First-principles data

crystal; symmetry; case; experiment; theory; remark; result
orthorhombic CaGeO3 perovskite; -; -; CaGeO3 (P-1): formation enthalpy -1280 kJ/mol (298 K, thermochemical tables); HSE06+D3; -; enthalpy of formation -2.46 eV atom⁻¹
Bi2Ge3O9; P63/m; -; -; LAK; -; computed band gap 3.64 eV
B32 InLi; -; -; bulk modulus 47 GPa; rev-vdW-DF2; -; bulk modulus B0 34 GPa
cubic MoNa2O4; -; -; static permittivity 4.1 (α, ceramic, at 13.394 GHz, sintered at 660 °C); HSE06+D3; -; total (electronic + ionic) dielectric constant 5.8
SbAs; R3m; -; a = 4.066, c = 10.889 Å (single crystal, 295 K, single-crystal X-ray diffraction); HSE06+D3; -; "cell length a 3.998 angstrom; c lattice constant 10.441 angstrom"
double perovskite AgTlCs2Br6; -; -; -; SCAN; -; enthalpy of formation -1.17 eV atom⁻¹
C15 Al2Ca; Fd-3m; -; a = 8.02 Å (C15 Laves); RPBE; -; cell length a 8.093 angstrom
ferroelectric LiNbO3; R3c; on the r2SCAN structure; refractive index 2.286 (trigonal, at 633 nm), size of the birefringence 0.086 (single crystal, at 633 nm); HSE06 hybrid DFT; on the structure from r²SCAN, of the electrons alone, at long wavelengths; "n 2.14; double refraction 0.0620"
ulexite (NaCaB5O6(OH)6·5H2O); -; -; volume 8.61 Å³/atom (diffraction); rev-vdW-DF2; -; mean atomic volume 8.4 A^3/atom
rutile CrO2; -; -; volume 9.50 Å³/atom (diffraction); r2SCAN meta-GGA; -; mean atomic volume 9.4 A^3/atom
SrN2O6; Pa-3; -; shear modulus 13.8 GPa (298 K, Hill average of single-crystal elastic constants), Young's modulus 30.9 GPa (293 K, Hill average of single-crystal elastic constants), Poisson's ratio 0.347 (293 K, Hill average of single-crystal elastic constants), C11 42.55 GPa (293 K, ultrasonic), C12 29.21 GPa (cubic, single crystal, 293 K); optB88-vdW; -; "orientation-averaged shear modulus G 13.8 GPa; Young's modulus (isotropic average) 36.9 GPa; Poisson coefficient ν in the isotropic approximation 0.336; second-order elastic constant C11 48.3 GPa; second-order elastic constant C12 32.2 GPa; second-order elastic constant C13 32.2 GPa"
BeAlSiO4(OH); P21/c; -; bulk modulus 159 GPa (euclase, single crystal, isothermal, pressure derivative assumed 4, static compression); PBE+D3; -; bulk modulus B0 146 GPa
spinel Co2ZnO4; -; -; -; PBE+U; the highest polar mode's; TO(Γ) frequency 640 cm-1
nickelphosphide (Ni3P); -; -; volume 10.98 Å³/atom (diffraction); revTPSS; -; mean atomic volume 10.5 A^3/atom
alpha-GaAsO4; -; -; -; AM05, Reuss's bound, as under hydrostatic pressure; -; bulk modulus B0 32 GPa
zinc-blende InAs; F-43m; on the r2SCAN+rVV10 structure; band gap 0.36 eV (cubic, 300 K); DD-r2SCANH; -; computed Eg^dir 0.44 eV